Calculated properties

CdAlSbSe (R3m)
functional: GW (G0W0@r2SCAN)
theoretical energy gap: 1.5 eV

ReLiO3 (No. 161)
functional: HSE06
theoretical energy gap: 0.3 eV

SnTiZr (No. 129)
functional: r²SCAN
theoretical energy gap: 0.0 eV

UCa2H8 (No. 71)
functional: HSE06
theoretical energy gap: 2.2 eV

Li3RhF6 (R-3)
functional: HSE06
theoretical energy gap: 4.7 eV

OsFeBaO6 (No. 149)
functional: HSE06
theoretical energy gap: 1.2 eV

BaAl2P2 (P21/c)
functional: HSE06
theoretical energy gap: 1.6 eV

V2AmCeO8 (No. 119)
functional: HSE06
theoretical energy gap: 1.8 eV

Ba2HgB2O6 (No. 12)
functional: HSE06
theoretical energy gap: 3.0 eV

In2MnLiCl5 (No. 36)
functional: HSE06
theoretical energy gap: 2.5 eV

KSeF6 (No. 166)
functional: HSE06
theoretical energy gap: 1.7 eV

SnHgEuS4 (No. 40)
functional: r2SCAN+rVV10
theoretical energy gap: 0.2 eV
expt.: band gap = 2.14 eV (UV-vis-NIR diffuse reflectance)